Simulation summary

According to DFT-r2SCAN, Lu2Si2O7 (C2/m) (+3% biaxial strain in the (100) plane, other dimensions held) has a ⟨dNN⟩ of 1.756 Å, a shortest bond length from Si to its first coordination sphere of 1.635 Å and a largest Si–ligand distance in the first coordination shell of 1.653 Å.

At the DFT (LDA) level, Mg3RhAl3Si2 (P-62m) shows a volume of 16.6 Å^3/atom.

At the DFT-PBEsol level, ordered Ga0.25Al0.75Sb (P-4m2) (remark: without LO-TO splitting) shows a highest phonon wavenumber at q = 0 (without LO–TO splitting) of 335 cm^-1.

According to DFT-r2SCAN, cubic zinc selenide (+2.25% [110] uniaxial strain) (remark: without LO-TO splitting) has a highest phonon wavenumber at q = 0 (without LO–TO splitting) of 204 cm^-1. As measured, unstrained ZnSe (zincblende, F-43m) has a highest zone-centre phonon of 207 cm⁻¹ (Raman scattering).